Q: What does LAK give for Ga6AlSb7 (Imm2)?
A: The electron effective mass m* is 0.02 m_e.

Q: What does PW91 give for hexagonal lanthanum sesquioxide (biaxially strained by +3% in the (0001) plane)?
A: The computed energy band gap is 3.57 eV.
Experimentally, unstrained La2O3 (P-3m1) has a band gap of 5.34 eV (optical spectra).

Task: estimate the PBE result for PbZnSeTe (P3m1) (remark: without LO-TO splitting).
Answer: top zone-centre optical mode 178 cm-1

Q: What does GW (G0W0 from PBE) give for MoAsBr (R3m)?
A: The computed minimum vertical band gap is 1.170 eV.

Task: estimate the PBEsol+D3(BJ) result for a sheet of BiSbTe3 (-0.5% biaxial strain in its plane).
Answer: strain energy Es 0.415 meV atom⁻¹ and average in-plane stress σ2D (+ tensile, − compressive) -0.405 N/m

Task: estimate the PET-MAD-S 1.6 (machine-learned potential) result for Nb2CN (Imm2).
Answer: volume 11.3 Å³ per atom

Q: What does SevenNet-l3i5 (machine-learned potential) give for CsPbIF2 (P4/mmm)?
A: The compression modulus is 25 GPa.

Q: What does PBE+U give for ScMn4AlO7 (P63/mmc)?
A: The net magnetization is 0.00 μB per atom.

Q: What does PBEsol give for Sr2HfRuO6 (I4/m) (+1.6% strain applied along the [100] axis)?
A: The net magnetization is 0.20 μB per atom.

Q: What does r2SCAN+rVV10 give for Ge3Bi2Te6 (R3m)?
A: The volume is 30.6 Å³ per atom.
In the lab, it shows a volume of 28.37 Å³/atom (diffraction).

Task: estimate the optB88-vdW result for half-Heusler TiPdSn.
Answer: Hill-averaged Poisson ratio 0.330, longitudinal wave speed cL in a polycrystal 4.811 km/s, shear sound speed (polycrystalline) 2.425 km/s and Debye temperature from elastic constants 296.8 K

Task: estimate the PBEsol result for Na2Cu4S3 (C2/m) (biaxially strained by +1.2% in the (010) plane).
Answer: volume 16.3 Å³ per atom
When unstrained Na2Cu4S3 (C2/m) is measured, the volume is 16.50 Å³/atom (diffraction).

Q: What does CHGNet 0.3.0+D3(BJ) (machine-learned potential) give for wurtzite mercury(II) sulfide?
A: The volume is 26.1 Å³ per atom.
Experimentally, HgS (F-43m) has a volume of 25.05 Å³/atom (diffraction).

Q: What does PBE give for marcasite ferrous disulfide (Pnnm) (+1.6% strain applied along the [001] axis) (remark: doubtful)?
A: The directionally averaged hole effective mass (harmonic mean) is 1.534 m_e.

Task: estimate the r2SCAN result for Mn3Fe3Sn2 (P4mm).
Answer: average DOS within approximately ±0.2 eV of the Fermi level 0.563 states/eV per atom, spin polarization near the Fermi level -54.71 % and maximum atom-resolved spin moment 2.988 Bohr magnetons

Task: estimate the LDA result for Hg2ZnTe3 (Imm2) (biaxially strained by -0.75% in the (010) plane).
Answer: longest Zn bond length in the first coordination shell 2.615 Å and (010) out-of-plane strain 0.672 %